monoclinic Na₂AgPS₄ (P2₁) was studied in r²SCAN, where its theoretical band gap equals 2.63 eV.
Within TASK, ZnAl4As4Se (R3m) is found to have a theoretical band gap of 2.47 eV.
Within r2SCAN+U, monoclinic SrThV₂O₆ (P2₁/m) is found to have a theoretical band gap of 1.31 eV.
Within HSE06, delafossite AgInO₂ (R-3m) is found to have a theoretical band gap of 1.62 eV. Experimentally, AgInO2 (R-3m) has a band gap of 2.05 eV (3-layer polytype, powder, diffuse reflectance).